Simulation summary

We ran mBEEF on CaAuAs (P-6m2) (remark: doubtful) and found that its energy relative to the P63mc phase is 28.37 meV atom⁻¹.

When La$_{2}$AgAl$_{7}$ (P4mm, no. 99) is calculated with DFT (PBEsol) (remark: doubtful: the average over energy may be far from the value at the Fermi level itself, and can even change the other way), the density of electronic states g(E) within roughly 0.2 eV on either side of the Fermi level is 0.381 states/eV per atom.

When AgCuCdSiTe$_{4}$ (I$\bar{4}$, no. 82) (biaxial ε$_{∥}$ = -1%, (110) plane) is calculated with mBEEF, the E$_{strain}$ is 2.104 meV atom⁻¹ and the average in-plane stress (tensile positive) is -0.829 GPa.

When Sr2Au (Fm-3m) is calculated with MS2 (remark: doubtful: it includes the strain energy of another functional's geometry), the formation energy is -0.4 eV per atom.

In experiments on BeTe (F-43m), the band gap is 2.8 eV (indirect). We ran HSE06 hybrid DFT on wurtzite BeTe and found that its calculated bandgap is 2.9 eV.

We ran DFT (PBEsol) on TiRh$_{4}$Zn$_{2}$Mg (P4/mmm, no. 123) and found that its bulk modulus K is 185 GPa.

When CdGa$_{2}$Te$_{2}$Se$_{2}$ (C2, no. 5) is calculated with r2SCAN meta-GGA, the lowest zone-center optical phonon frequency (negative if imaginary) is 53.24 cm⁻¹.

We ran DFT (PBEsol) on CaAg$_{2}$SiSe$_{4}$ (I$\bar{4}$2m, no. 121) (remark: without LO-TO splitting) and found that its top zone-centre optical mode is 400 cm⁻¹.

Experimentally, SrTa2O6 (Pnma) has a band gap of 4.4 eV (powder, diffuse-reflection absorption spectroscopy). When SrTa2O6 (C2/m) is calculated with DFT (PBEsol), the calculated bandgap is 4.1 eV.

We ran mBEEF on barium nickel trioxide (P6<sub>3</sub>mc) (uniaxially strained by +1.5% along [11-20]) and found that its calculated minimum direct band gap is 1.956 eV.

When Hg$_{2}$Ge$_{2}$P$_{3}$Sb (C2, no. 5) is calculated with HISS+SOC, the calculated bandgap is 0.7 eV.

When TeN2 (Fd-3m) (on the lattice of WN2) is calculated with HSE06 hybrid DFT (remark: without LO-TO splitting), the top zone-centre optical mode is 1223 cm⁻¹.

When Al2BAs3 (P3m1) (at 4.5 GPa) is calculated with PET-OMat-S (machine-learned potential), the cell volume per atom is 19 A^3/atom.

We ran PET-OMAD-S (machine-learned potential) on YZnIn$_{5}$ (P4/mmm, no. 123) and found that its C$_{44}$ is 13.51 GPa, its Poisson's ratio (Voigt–Reuss–Hill average) is 0.399, its polycrystalline P-wave velocity is 3.138 km s⁻¹, its transverse wave speed c$_{T}$ in a polycrystalline solid is 1.287 km s⁻¹ and its Θ$_{D}$ (elastic) is 151.2 K.

When SrRhF$_{6}$ (R$\bar{3}$, no. 148) (in the unit cell of CaRhF$_{6}$) is calculated with HSE06 hybrid DFT (remark: doubtful: it relaxed to a cell whose proportions differ from the given one's by over 8%), the calculated bandgap is 2.3 eV.

We ran PET-MAD-S 1.6 (machine-learned potential) on MgScIrPt (F-43m) and found that its lowest zone-center optical phonon frequency (negative if imaginary) is 115.0 cm⁻¹.

We ran EAM (force field) on Ti$_{5}$CuAl$_{4}$ (P4/mmm, no. 123) and found that its cell volume per atom is 17 A^3/atom.

When Mg$_{2}$Cd$_{3}$SeS$_{4}$ (Cm, no. 8) is calculated with WC, the conduction-band effective mass is 0.17 m₀.

When ScMnCo$_{4}$ (F$\bar{4}$3m, no. 216) is calculated with DFT (PBEsol), the density of electronic states g(E) within roughly 0.4 eV on either side of the Fermi level is 1.084 states/eV per atom, the spin polarisation of the electronic states near the Fermi level is -47.69 %, the shear modulus (VRH average) is 59.21 GPa, the Young's modulus (Voigt–Reuss–Hill average) is 158.8 GPa, the C$_{11}$ is 218.7 GPa and the C$_{12}$ is 139.6 GPa.

We ran r2SCAN meta-GGA on LaAg$_{3}$Au (Imm2, no. 44) and found that its cell volume per atom is 22 A^3/atom.

When Ta$_{3}$Mg (P4/mmm, no. 123) is calculated with HSE06 hybrid DFT, the bulk modulus K is 113 GPa.

We ran PBE0 on LaScInN$_{3}$ (Imm2, no. 44) (in the unit cell of YScInN$_{3}$) and found that its calculated minimum direct band gap is 2.401 eV.

We ran SCAN on C40 CrSi2 (P6222) (-1.5% biaxial strain in the (0001) plane) and found that its E$_{strain}$ is 7.407 meV atom⁻¹ and its average in-plane stress (tensile positive) is -7.281 GPa.

When SrPd7 (Fm-3m) is calculated with SG4, the Poisson's ratio (Voigt–Reuss–Hill average) is 0.356, the polycrystalline P-wave velocity is 4.410 km s⁻¹, the transverse wave speed c$_{T}$ in a polycrystalline solid is 2.085 km s⁻¹ and the Θ$_{D}$ (elastic) is 277.5 K.

We ran SevenNet-l3i5 (machine-learned potential) on PbRhF$_{6}$ (R$\bar{3}$, no. 148) and found that its C$_{44}$ is 20.95 GPa, its Poisson's ratio (Voigt–Reuss–Hill average) is 0.240, its polycrystalline P-wave velocity is 2.514 km s⁻¹, its transverse wave speed c$_{T}$ in a polycrystalline solid is 1.470 km s⁻¹ and its Θ$_{D}$ (elastic) is 190.3 K.

We ran rVV10 on GeIBr$_{2}$ (C2/m, no. 12) (at 4 GPa) (remark: without LO-TO splitting) and found that its top zone-centre optical mode is 307 cm⁻¹.

We ran r2SCAN meta-GGA on AlBP$_{2}$ (P3m1, no. 156) (in the unit cell of GaBP$_{2}$) and found that its calculated minimum direct band gap is 1.161 eV.

We ran PBEsol+DMFT on TiNbP2 (P-3m1) and found that its calculated bandgap is 0.0 eV.

We ran HSEsol on CaAlNi4 (F-43m) and found that its bulk modulus K is 141 GPa.

Experimentally, unstrained NaMoTl2F6 (Fm-3m) has a = 8.64 Å (powder, X-ray diffraction). Experimentally, unstrained NaMoTl2F6 (elpasolite, Fm-3m) has a density of 6.45 g/cm³ (powder). We ran HSE06 hybrid DFT on NaMoTl2F6 (Fm-3m) (-1% biaxial strain in the (111) plane) and found that its unit cell dimension a is 8.684 Å, its density is 6.510 g/cc, its mean nearest-neighbor separation is 2.275 Å, its shortest bond length from Na to its first coordination sphere is 2.291 Å, its longest center-to-vertex distance in the Na coordination polyhedron is 2.291 Å and its strain perpendicular to the (111) plane is 1.014 %.

We ran GFN1-xTB (tight binding) on BeSe (P4/nmm) (remark: doubtful: it relaxed to a cell whose proportions differ from the given one's by over 8%) and found that its cell volume per atom is 19 A^3/atom.

We ran r2SCAN meta-GGA on In3AlAs2Sb2 (P3m1) (at 4 GPa) and found that its unit cell dimension a is 4.286 Å, its length of lattice vector c is 14.24 Å, its density is 5.607 g/cc, its mean nearest-neighbor separation is 2.595 Å, its shortest bond length from As to its first coordination sphere is 2.428 Å and its longest center-to-vertex distance in the As coordination polyhedron is 2.616 Å.